Computed values

[PET-OMat-S (machine-learned potential)] Al1 Ga2 Sb3 (space group No. 12), biaxially strained by -2% in the (001) plane: volume per atom = 23.1 Å3/atom
[DFT (r2SCAN)] C5 Nb3 Ta2 (space group No. 71), +0.75% uniaxial strain parallel to [100]: volume per atom = 11.3 Å3/atom
[MACE-MPA-0 (machine-learned potential)] Pb3Cl5Br (space group Cmc21), at 4.5 GPa: volume per atom = 26.9 Å3/atom
[DFT-PBEsol] vacancy-ordered double perovskite Rb2SnBr6 (space group Fm-3m): volume per atom = 33.3 Å3/atom
[DFT (LDA)] Al2 As3 Ga1 (space group No. 156): volume per atom = 22.3 Å3/atom
[MACE-MPA-0 (machine-learned potential)] N6 Nb1 Zr5 (space group No. 164): volume per atom = 12.0 Å3/atom
[SevenNet-0 (machine-learned potential)] Pt3 Sn2 Zn3 (space group No. 6): volume per atom = 19.0 Å3/atom
[DFT-PBE] Heusler FeCo2In, biaxially strained by +1.5% in the (001) plane: volume per atom = 13.5 Å3/atom; vs measured: unstrained FeCo2In (Fm-3m): volume = 11.67 Å³/atom (diffraction)